Calculated properties

Crystal; Symmetry; Case; measured; Theory; Mean atomic volume [Å³ per atom]
Mg2LaPd2; I4/mmm; -; -; DFT (r2SCAN); 21.5
monoclinic NaLiAu2F8; C2/m, No. 12; +1.2% isotropic strain within the (001) plane; -; DFT-PBEsol; 14.7
tetragonal AgCu; P4/mmm, No. 123; -; -; N12; 14.5
ZrSi2; P6/mmm; -; ZrSi2 (Cmcm): volume = 16.71 Å³/atom (diffraction); DFT-PBEsol; 16.3
monoclinic Hf4AsPTe4; C2/m, No. 12; -; -; r²SCAN+D3(BJ); 25.2
anti-CdI2-type Ti2O; P-3m1; -; -; OFR2; 12.0
tetragonal Sn4PbGeSi2; I-4, No. 82; -; -; DFT-PBEsol; 29.8
monoclinic CdHg2ZnS4; Cm, No. 8; -; -; DFT-PBEsol; 23.5